DFT results

1. rhombohedral Re4V9 (R-3m, no. 166): PET-OMat-S (machine-learned potential) (remark: without LO-TO splitting) highest zone-center phonon 425 cm-1
2. tetragonal Al2FeNi (P4/mmm, no. 123): HSE12 (remark: without LO-TO splitting) highest zone-center phonon 428 cm-1
3. orthorhombic Co5Zr (Cmmm, no. 65): DFT (r2SCAN) (remark: doubtful; without LO-TO splitting) highest zone-center phonon 275 cm-1
4. NbNi (P4/mmm): DFT (LDA) (remark: without LO-TO splitting) highest zone-center phonon 244 cm-1
5. YLuAu2In4 (Amm2): MACE-MPA-0 (machine-learned potential) (remark: without LO-TO splitting) highest zone-center phonon 149 cm-1
6. orthorhombic MnPd2 (Cmcm, no. 63): DFT-PBEsol (remark: not the ground state; without LO-TO splitting) highest zone-center phonon 237 cm-1
7. monoclinic C2H8IN (C2/m, no. 12): HSE06+D3(BJ) (remark: without LO-TO splitting) highest zone-center phonon 3177 cm-1
8. tetragonal Ag2HgSc3 (P4/mmm, no. 123): DFT-PBEsol (remark: without LO-TO splitting) highest zone-center phonon 214 cm-1
9. rhombohedral KLiPTl (R3m, no. 160): PET-OMAD-S (machine-learned potential) (remark: without LO-TO splitting) highest zone-center phonon 404 cm-1
10. tetragonal Pt6SbTa (P4/mmm, no. 123): MACE-MPA-0 (machine-learned potential) (remark: without LO-TO splitting) highest zone-center phonon 157 cm-1
11. Lu3S4 (C2/m): PET-OMat-S (machine-learned potential) (remark: without LO-TO splitting) highest zone-center phonon 332 cm-1
12. TaPd (Pm-3m): vdW-DF3-opt1 (remark: without LO-TO splitting) highest zone-center phonon 89 cm-1
13. orthorhombic Fe2NiPtSi4 (Amm2, no. 38): PET-OMat-S (machine-learned potential) (remark: without LO-TO splitting) highest zone-center phonon 426 cm-1
14. HfSn2PtS8 (C2/m): PET-OMAD-S (machine-learned potential) (remark: without LO-TO splitting) highest zone-center phonon 329 cm-1
15. tetragonal BiGaPt2Zr2 (I-42d, no. 122): PET-OMAD-S (machine-learned potential) (remark: without LO-TO splitting) highest zone-center phonon 226 cm-1
16. anti-CdCl2-type Cs2O (R-3m, no. 166): r2SCAN+D3(BJ) (remark: without LO-TO splitting) highest zone-center phonon 280 cm-1
17. orthorhombic CdTe3Zn2 (Cmc2_1, no. 36): SevenNet-0+D3(BJ) (machine-learned potential) (remark: without LO-TO splitting) highest zone-center phonon 172 cm-1
18. rhombohedral GaNiO6Sc2 (R3, no. 146): CHGNet 0.3.0 (machine-learned potential) (remark: without LO-TO splitting) highest zone-center phonon 542 cm-1
19. monoclinic C6H2Cl2O4 (P2_1/c, no. 14), at 6 GPa: PET-OMat-S+D3(BJ) (machine-learned potential) (remark: without LO-TO splitting) highest zone-center phonon 2636 cm-1
20. rhombohedral CdO3Sn (R-3c, no. 167): SevenNet-0+D3(BJ) (machine-learned potential) (remark: without LO-TO splitting) highest zone-center phonon 689 cm-1
21. tetragonal AlMo8 (I4/mmm, no. 139): PET-OMat-S (machine-learned potential) (remark: without LO-TO splitting) highest zone-center phonon 309 cm-1
22. monoclinic AuNi4Sn (C2/m, no. 12): SevenNet-0 (machine-learned potential) (remark: without LO-TO splitting) highest zone-center phonon 217 cm-1
23. monoclinic C3H5N3O4 (Cc, no. 9), at 3 GPa: r2SCAN+D3(BJ) (remark: without LO-TO splitting) highest zone-center phonon 3363 cm-1 [measured: C3H5N3O4 (Cc) at ambient pressure: highest zone-centre phonon 3142 cm⁻¹ (infrared)]
24. monoclinic C18H10Te2 (P2_1/c, no. 14): rVV10 (remark: without LO-TO splitting) highest zone-center phonon 3118 cm-1